Simulation summary

| compound | space group | system | method | remark | result | measured |
|---|---|---|---|---|---|---|
| rhombohedral Bi3ScSe6 | R3m, No. 160 | - | evGW0@r²SCAN | - | calculated band gap 1.13 eV | - |
| orthorhombic As4CaK2Rb2Sr3 | Fmm2, No. 42 | - | PBEsol | - | average electron effective mass 0.22 m₀ | - |
| hexagonal NiPRu | P-62m, No. 189 | - | MACE-MPA-0 (machine-learned potential) | without LO-TO splitting | maximum zone-center phonon frequency (no LO-TO splitting) 388 cm⁻¹ | - |
| orthorhombic La2Mg | Cmcm, No. 63 | -1% biaxial strain in the (001) plane | HSE06 | - | V/N 33.9 Å^3/atom | - |
| tetragonal Cd2Hg2MgSe5 | I-4m2, No. 119 | - | MACE-MPA-0 (machine-learned potential) | without LO-TO splitting | maximum zone-center phonon frequency (no LO-TO splitting) 270 cm⁻¹ | - |
| tetragonal La3SnZn2 | P4/mmm, No. 123 | - | r2SCAN | - | enthalpy of formation -0.49 eV atom⁻¹ | - |
| A-type Lu2O3 | P-3m1 | - | r2SCAN | - | εs 19.7 | Lu2O3 (cubic, Ia-3): static permittivity = 12.5 (bulk value) |
| hexagonal AgPSr | P-6m2, No. 187 | - | PBEsol | - | V/N 22.8 Å^3/atom | AgPSr (P63/mmc): volume = 23.09 Å³/atom (diffraction) |
| rhombohedral Ba6MoO12W | R-3, No. 148 | - | mBEEF | - | V/N 18.5 Å^3/atom | - |
| trigonal MoV5 | P-3m1, No. 164 | +1.2% biaxial strain in the (0001) plane | r2SCAN | doubtful | energy difference ΔE with respect to the unstrained lattice 1.571 meV per atom | - |
| trigonal BeCaS4Zn2 | P3m1, No. 156 | - | r2SCAN | - | direction-averaged hole mass mh (harmonic mean) 0.771 m₀ | - |
| orthorhombic cesium peroxide (CsO) | Cmce, No. 64 | +2.25% uniaxial strain along [010] | HSE06 | - | calculated minimum vertical band gap 3.247 eV | - |
| HgHf2Ti | P4/mmm | - | r2SCAN | - | DOS near EF (about ±0.2 eV) 0.992 states/eV per atom; average band velocity magnitude at EF 2.674 10⁵ m/s | - |
| tetragonal CaGe2NiRu | I-4m2, No. 119 | - | r2SCAN | - | V/N 17.1 Å^3/atom | - |
| Ge4SSeTe2 | Pm | - | r²SCAN+rVV10 | - | V/N 25.5 Å^3/atom | - |
| orthorhombic Mo3Nb | Cmcm, No. 63 | on the lattice of Ta3Nb | r2SCAN | - | λe-ph 0.294; electron mean free path λ (300 K) 14.29 nm | - |
| IrPd2Al4 | Cmmm | - | PET-OMat-S (machine-learned potential) | - | softest optical mode frequency at q = 0 (negative if unstable) 106.4 cm⁻¹ | - |
| LiCdBi | F-43m | - | PET-OMAD-S (machine-learned potential) | - | V/N 26.1 Å^3/atom | - |
| orthorhombic Ba2CaNa3P2Sb | Amm2, No. 38 | - | AM05 | - | V/N 28.2 Å^3/atom | - |
| rhombohedral Mo3SeTe5 | R3, No. 146 | - | r²SCAN+rVV10 | - | softest optical mode frequency at q = 0 (negative if unstable) 96.78 cm⁻¹ | - |
| Ga2AlB2As5 | R3m | - | HSE06 | - | V/N 19.1 Å^3/atom | - |
| trigonal B3N2P | P3m1, No. 156 | - | GFN1-xTB (tight binding) | - | Voigt–Reuss–Hill shear modulus 221.1 GPa; E_Hill 519.6 GPa; elastic stiffness constant C11 554.3 GPa; elastic stiffness constant C12 89.74 GPa; elastic stiffness constant C13 107.8 GPa | - |
| tetragonal Au3CuMn2 | P4/mmm, No. 123 | - | WC | - | magnetic moment 0.00 μB/atom | - |
| RbTlPdF3Br | Pm | -1% biaxial strain in the (001) plane | PET-OMat-S (machine-learned potential) | - | V/N 23.9 Å^3/atom | - |